First-principles data

We ran DFT (PBEsol) on Pt incorporated on the Co sublattice (Pt_Co) (12-fold site) in EuCo9Si2 [I4_1/amd, tetragonal] (1 in 18) (remark: doubtful) and found that its electronic density of states near the Fermi level (within about 0.4 eV) is 1.588 states/eV per atom and its spin polarization near EF is 0.29 %. When the (11-20) surface of Cd2AsCl [P3m1] (4.4 Å film) is calculated with r²SCAN+D3(BJ), the theoretical band-gap energy is 2.11 eV. We ran r²SCAN+D3(BJ) on an isolated sheet of InGaS2 [R3m, rhombohedral] (2 layers) (remark: doubtful) and found that its VBM depth below vacuum is 6.62 eV. We ran DFT (PBE) on SiGe [R-3m, rhombohedral] and found that its lattice parameter along the a axis is 3.971 Å, its lattice parameter c is 19.42 Å, its density ρ is 3.785 g/cm³, its avg. NN distance rNN is 2.397 Å and its minimum pair distance r_min (H atoms omitted) is 2.363 Å. As measured, In2O3 (Ia-3) has a band gap of 2.6 eV. When rh-In2O3 is calculated with HSE06@PBE, the theoretical smallest valence-to-conduction band gap at the same k-point is 2.652 eV. We ran optB88-vdW on Ga3Al3PSb5 [P3m1, trigonal] and found that its theoretical E_gap (HOMO-LUMO) is 0.000 eV. When Ge incorporated on the B sublattice (Ge_B) in a sheet of BN (1 in 16) is calculated with RPBE, the net spin magnetisation per cell is 1 Bohr magnetons and the maximum site-projected spin moment is 0.580 Bohr magnetons. We ran DFT (PBEsol) on Cd2AsP3 [C2, monoclinic] and found that its Hill-averaged shear modulus GH is 26.04 GPa, its VRH Young's modulus is 66.77 GPa, its maximum zone-centre phonon frequency ω_max of the modelled cell is 441.3 cm-1, its CdAs2–CdP2 mixing energy (I4122 endmembers as reference) is 9.819 meV/atom, its Poisson's ratio (Voigt–Reuss–Hill average) is 0.282 and its longitudinal wave velocity of the polycrystalline aggregate is 4.196 km s⁻¹. We ran DFT (PBEsol) on the (110) facet of Al2Cu [Pmmm, orthorhombic] (8.7 Å film) and found that its workfunction is 4.31 eV. We ran r²SCAN+D3(BJ) on BiSbSeTe2 [R3m] and found that its CBM effective mass is 0.10 m_0. We ran DFT (PBEsol) on ScGaO3 [R3c, rhombohedral] and found that its theoretical smallest valence-to-conduction band gap at the same k-point is 3.974 eV. When the (101) facet of Zr2Ir [I4/mcm, tetragonal] (6.4 Å film) is calculated with DFT (PBEsol), the surface formation energy is 2.01 J m⁻². We ran DFT (PBEsol) on the (0001) facet of InGaO3 [R-3, rhombohedral] (9.5 Å film) and found that its electron affinity χ is 4.70 eV. When Ga2AlPAs2 [Pm, monoclinic] is calculated with DFT (PBEsol), the theoretical widest gap in the density of states around EF is 1.061 eV and the theoretical E_gap (HOMO-LUMO) is 1.061 eV. When Pd4Ni2Ge3 [Amm2, orthorhombic] is calculated with PET-OMat-S (machine-learned potential), the incompressibility is 157 GPa. When the (11-20) facet of Ge3SSeTe [P3m1, trigonal] (5.9 Å film) is calculated with DFT (LDA), the theoretical band-gap energy is 0.48 eV. We ran DFT (PBEsol) on Zr2GeSi3 [C2, monoclinic] and found that its lattice parameter along the a axis is 5.093 Å, its lattice parameter c is 5.164 Å, its density ρ is 5.678 g/cm³, its avg. NN distance rNN is 2.663 Å and its avg. distance from Zr to its 10 NNs is 2.832 Å. Measurements on SiO2 (amorphous) find an electron affinity of 0.9 eV (298 K). We ran DFT (PBE) on the (100) facet of rutile-type SiO2 (6.4 Å film) and found that its electron affinity χ is 4.11 eV. We ran PET-MAD-S 1.6 (machine-learned potential) on PtCuAl4 [P4/mmm, tetragonal] and found that its incompressibility is 107 GPa. As measured, CdTe (F-43m) has an ionisation energy of 5.72 eV. We ran DFT (PBEsol) on the (10-10) facet of wurtzite CdTe (11.8 Å film) and found that its VBM depth below vacuum is 5.16 eV. We ran DFT (PBE) on the (11-20) facet of CdHgSeTe [R3m, rhombohedral] (6.8 Å film) and found that its surface formation energy is 0.18 J m⁻². When CaCuPt4 [Cmmm] is calculated with DFT (r2SCAN), the formation energy is -0.54 eV atom⁻¹. When the (0001) facet of Cu2Al3 [P-3m1, trigonal] (5.0 Å film) is calculated with DFT (PBEsol), the workfunction is 4.27 eV. When the (110) surface of alpha-Sn [Fd-3m] (6.9 Å film, hydrogen-capped) is calculated with DFT (PBEsol), the electron affinity χ is 3.81 eV. We ran DFT (r2SCAN) on N incorporated on the O sublattice (N_O) (site 3 of 8) in CdZn3O4 [P3m1, trigonal] (1 in 24) and found that its lattice parameter along the a axis is 3.298 Å, its lattice parameter c is 21.76 Å, its mean dopant-site bond length (CN = 4) is 1.952 Å and its volumetric strain based on volume per atom is -0.041 %. We ran PBE+D3 on an isolated sheet of Ga2SeS [P3m1, trigonal] (4 layers) and found that its orientationally averaged effective hole mass (harmonic average) is 4.015 m_0. We ran hybrid DFT (HSE06) on a (110)-oriented slab of ZnSe (about 8 Å thick, with Te for the outermost Se) and found that its theoretical smallest valence-to-conduction band gap at the same k-point is 2.610 eV. When S substituting for As (next to 1 Ga and 3 In) in CuPt-ordered InGaAs2 [R3m] (1 in 14) is calculated with MACE-MPA-0 (machine-learned potential), the ΔE_sub is -0.43 eV. When CsLiH2O2 [Pm, monoclinic] is calculated with SevenNet-0+D3(BJ) (machine-learned potential), the volume per atom is 15.5 Å^3/atom. We ran DFT (PBEsol) on Te2MoO9 [P-3m1, trigonal] and found that its formation energy is -1.19 eV atom⁻¹. Experimentally, undoped B6As (R-3m) has a band gap of 3.47 eV (0 K, photoluminescence at 8-294 K). When a neutral O interstitial (O_i) in B6As [R-3m, rhombohedral] (56-atom cell) is calculated with DFT (PBEsol), the theoretical widest gap in the density of states around EF is 2.382 eV and the theoretical E_gap (HOMO-LUMO) is 2.382 eV. When Al incorporated on the Si sublattice (Al_Si) (site 6 of 7) in W3MoGeSi7 [Pm, monoclinic] (7.14% Al) is calculated with LAK, the electronic density of states near the Fermi level (within about 0.4 eV) is 0.202 states/eV per atom.